DFT results

| Compound | Symmetry | Functional | Result | measured |
|---|---|---|---|---|
| Ti2FeN | No. 194 | r²SCAN | shear modulus 69 GPa; Young's modulus 177 GPa | - |
| scheelite-type barium tungsten oxide | No. 88 | PBE0 | calculated least direct gap 7.24 eV; density 6.29 g/cm³; energy above competing phases -112 meV/atom | density = 6.35 g/cm³ (tetragonal) |
| VMn2FeB | No. 63 | r²SCAN | formation energy -0.3 eV/atom | - |
| Ce5Fe2B6 | R-3m | the Hubbard-I limit (on PBEsol, with multiplets scaled to measurement) | f ion's valence in the Hubbard-I limit 3; energy to bring an electron from the filled bands into the f shell, in the Hubbard-I limit 3.3 eV | - |
| ordered Hf0.5Zr0.5B2 | No. 191 | r²SCAN | magnetic moment 0.0 μB/atom | - |
| CsCoFeO4 | No. 159 | r2SCAN+U | largest atomic moment 3.55 μB; magnetisation 0.00 T; lead of parallel spins over the best other order -579 meV per magnetic atom | - |
| OsOBr | No. 13 | r2SCAN+rVV10 | magnetic moment 0.0 μB/atom | - |
| calcium metagermanate | No. 148 | r²SCAN | calculated band gap 4.7 eV | - |
| Cs2YF5 | No. 123 | HSE06 | calculated least direct gap 8.21 eV | - |
| NbRhSn half-Heusler | - | r2SCAN+rVV10 | volume 19 Å³/atom | volume = 19.21 Å³/atom (diffraction) |
| Ca2ZnGe | No. 38 | r²SCAN | volume 26 Å³/atom | - |
| VRuP2 | No. 164 | r²SCAN | shear modulus 65 GPa; Young's modulus 166 GPa | - |
| Y2Cu2Tl | No. 65 | the RPA on formation and cohesion (on PBEsol's orbitals) | cohesive energy by the RPA 3.71 eV per atom; formation energy by the RPA -0.39 eV per atom | - |
| Li3B2C6 | No. 191 | GGA-PBE | formation energy -0.2 eV/atom | - |
| K2VO2(AsO4) | No. 4 | r²SCAN | shear modulus 10.2 GPa; Young's modulus 26 GPa | - |
| 2H-barium nickel trioxide | - | r2SCAN+rVV10 | density 6.24 g/cm³; cohesive energy 5.16 eV/atom | - |